DFT results

At the r²SCAN level, a two-dimensional structure of H2P2ZrO6 (space group P-3m1, trigonal) (layer count 1) shows an electron affinity (EA) of 1.97 eV.
At the r²SCAN level, a cadmium-on-copper substitution (Cd_Cu) in stannite-type Cu2HgGeS4 (Cd doping level: 10%) shows a calculated largest Eg near the Fermi energy of 0.210 eV and a calculated energy separation between the highest filled and lowest empty states of 0.000 eV. Experiment gives undoped Cu2HgGeS4 (high-temperature orthorhombic, Pmn21) a band gap of 1.6 eV.
At the r2SCAN+rVV10 level, ordered W0.5Mo0.5STe (space group P3m1, trigonal) shows a calculated largest Eg near the Fermi energy of 0.583 eV and a calculated energy separation between the highest filled and lowest empty states of 0.583 eV.
At the PBEsol level, neutral antisite platinum on the silicon sublattice (Pt_Si) in PtPdSi (space group I-4m2, tetragonal) (biaxially strained by +3% in the (001) plane, cell of 24 atoms) shows a mean radial displacement of the defect's first coordination shell (positive outward) of 0.125 Å and a maximum host-atom displacement of 0.140 Å.
At the LDA level, Al3InGa2P2Sb4 (space group C2) shows an enthalpy of formation of -0.24 eV atom⁻¹.
At the r2SCAN+rVV10 level, ordered ScHf0.5Zr0.5Co2In (space group Amm2, orthorhombic) shows a mean density of states in a window of roughly ±0.4 eV centred on EF of 0.943 states/eV per atom.
At the r²SCAN level, the (010) face of In2AlAs2Sb (space group Imm2, orthorhombic) (8.6 Å slab) shows a mean nearest-neighbour (NN) spacing of 2.597 Å, a slab thickness between the outermost nuclei of 7.166 Å and a minimum nearest-neighbour distance of 2.501 Å.
At the PBEsol level, ordered Sn0.5Ge0.5 (space group F-43m, cubic) shows a mean atomic volume of 28.6 Å^3/atom.
According to LDA, ordered W0.5Mo0.5N (space group P6_3/mmc, hexagonal) has a frequency of the lowest Γ-point optical mode (negative values denote imaginary frequencies) of 83.74 cm⁻¹.
At the HSE06@PBE level, Cd2ZnTe3 (space group I-4m2, tetragonal) shows a calculated energy gap of 1.38 eV.
According to LDA, BaPbZrSnO6 (space group Pmm2, orthorhombic) has an electron effective mass of 0.47 m_e.
At the PBEsol level, a tungsten-on-hafnium substitution (W_Hf) in ordered Hf0.5Zr0.5Si (space group Pmc2_1, orthorhombic) (W doping level: 12.5%) shows a lattice constant a of 3.757 Å, a lattice parameter b of 5.219 Å, a c-axis length of 6.844 Å, a mean dopant-site bond length (CN = 7) of 2.688 Å and a ΔV_atom/V_atom of -1.280 %.
At the PBEsol level, the (100) face of ordered SrCaSi0.5Ge0.5 (space group Pmn2_1, orthorhombic) (7.4 Å slab) shows a surface energy per unit area of 0.82 J m-2.
According to PBEsol, GaAlNAs (space group P3m1) has a mean density of states in a window of roughly ±0.2 eV centred on EF of 0.139 states/eV per atom.
According to PBEsol, a two-dimensional structure of InGa5Se4S2 (remark: doubtful) has an electron affinity (EA) of 3.99 eV.
At the PBE+rVV10L level, a slab cut parallel to the (100) plane of CoFe (~8 Å thick) shows a mean density of states in a window of roughly ±0.2 eV centred on EF of 1.077 states/eV per atom and a largest atomic spin magnetic moment of 2.922 μB.
According to LDA, alpha-quartz silicon(IV) oxide (space group P3_221, trigonal) has an enthalpy of formation of -3.02 eV atom⁻¹. Measurements on it find a formation enthalpy of -910.6 kJ/mol (298.15 K, CODATA key value).
According to SevenNet-0 (machine-learned potential), Hf3Fe3PbGe2 (space group P-62m) (remark: doubtful: the cell and its end members may not have kept one structure) has an enthalpy of mixing ΔH_mix from the P-62m end members HfFeGe and HfFePb of 8.505 meV/atom.
At the MS2 level, the (100) surface of OsRuAl4 (space group C2/m) (16.7 Å film) (remark: doubtful: it includes the strain energy of another functional's geometry) shows a surface energy per unit area of 2.07 J m-2.
At the vdW-DF-cx level, In substituting for Sn in cotunnite-type SnCl2 (space group Pnma) (1 in 8) shows a total spin magnetic moment of the cell of 1 μB and a largest atomic spin magnetic moment of 0.478 μB.
According to PBE, the (100) face of BaCuNiAs2 (space group I-4m2, tetragonal) (4.2 Å slab) has a mean nearest-neighbour (NN) spacing of 2.493 Å, a slab thickness between the outermost nuclei of 4.255 Å and a minimum nearest-neighbour distance of 2.311 Å.
According to PBEsol, HfZr3Nb2C3N3 (space group Pm) has a density of 8.514 g/cm³, a mean nearest-neighbour (NN) spacing of 2.244 Å, a lattice constant a of 5.570 Å, a lattice parameter b of 3.207 Å, a c-axis length of 7.818 Å and a β (conventional cell) of 90.01 degrees.
At the HSE06@PBE level, the (11-20) face of ordered Mg0.25Zn0.75O (space group P3m1, trigonal) (4.9 Å slab) shows a calculated direct band gap of 3.655 eV. In experiments on Mg0.25Zn0.75O (alloy, P63mc), the band gap is 3.83 eV (film, optical absorption).
According to PBE, Al substituting for Si (site 2 of 6) in Si3CGe2 (space group Cm) (1 in 18) has a lattice constant a of 16.01 Å, a lattice parameter b of 3.589 Å, a c-axis length of 7.420 Å, a mean dopant–nearest-neighbour distance of 2.021 Å and a ΔV_atom/V_atom of 0.148 %.
At the r²SCAN level, the (001) face of α-strontium disilicide (9.8 Å slab) shows a calculated energy gap of 0.00 eV. When bulk SrSi2 (SrSi2 type, P4332) is measured, the band gap is 0.04 eV (thermal gap from carrier density at 180-300 K, Hall carrier density).
At the r²SCAN level, a two-dimensional structure of TaSn2S5Te (remark: doubtful) shows an electron work function of 5.51 eV.
According to LAK, GeSb2STe3 (space group R3m) (remark: doubtful: it includes the strain energy of another functional's geometry) has an enthalpy of formation of 0.00 eV atom⁻¹.
At the r²SCAN level, the (110) face of PdNiGeSi (space group Pmm2, orthorhombic) (4.7 Å slab) (remark: doubtful: it includes the strain energy of another functional's geometry) shows a surface energy per unit area of 0.79 J m-2.
At the LAK level, the (110) face of aluminum orthotantalate (space group C2/m, monoclinic) (10.9 Å slab) shows an electron affinity (EA) of 3.02 eV.
According to HSE06@PBE, Mg3WO6 (space group P2_1/c, monoclinic) has a calculated energy gap of 4.99 eV.
At the rSCAN level, the (001) surface of diamond-cubic Ge (space group Fd-3m) (10.1 Å film, hydrogen-capped) shows an electron affinity (EA) of 3.67 eV.
At the LDA level, rubidium graphite (space group P6/mmm, hexagonal) (remark: doubtful: it includes the strain energy of another functional's geometry) shows an enthalpy of formation of 0.06 eV atom⁻¹. In experiments on RbC8 (Fddd), the formation enthalpy is -11.6 kcal/mol (298 K).